Computed values

## orthorhombic Tl2Al3P3S3 [No. 25]
r2SCAN results
computed band gap: 0.99 eV

## tetragonal Ti-Rh compound Ti5Rh3 [No. 123]
PBEsol+DMFT results
computed band gap: 0.00 eV

## trigonal Ba3MgTa2S9 (barium magnesium tantalum sulfide) [No. 164]
PBEsol results
computed band gap: 0.24 eV

## orthorhombic CH3Cl3Sn [No. 62], at 6 GPa
HSE06+D3(BJ) results
computed band gap: 4.88 eV

## hexagonal NiCrSb2 (nickel chromium antimonide) [No. 194]
PBEsol results
remark: not the ground state
computed band gap: 0.00 eV

## CoPt2Cu2Al [Fmm2], at 6 GPa
r2SCAN results
computed band gap: 0.00 eV

## trigonal Cd5MgSe4Te2 [No. 156]
HSE06 results
computed band gap: 1.12 eV

## Hf3S5Se [Cm], +0.75% shear strain between [010] and [100]
HSE06+D3 results
computed band gap: 1.68 eV
measured: unstrained Hf3S5Se (alloy, P-3m1): band gap 1.73 eV (300 K, optical absorption edge)